Within rev-vdW-DF2, CdCl2-type nickel iodide (remark: not the ground state) is found to have a largest single-site spin moment (m_max) of 1.198 Bohr magnetons. Measurements on NiI2 (R-3m) find an ordered moment of 1.6 μB (for Ni, at 4.2 K).

Within LDA, AlB2-type NbB2 (space group P6/mmm) is found to have a near-Fermi-level density of states (DOS, window half-width ≈ 0.2 eV) of 0.331 states/eV per atom and a ⟨vF⟩ of 8.384 10⁵ m/s.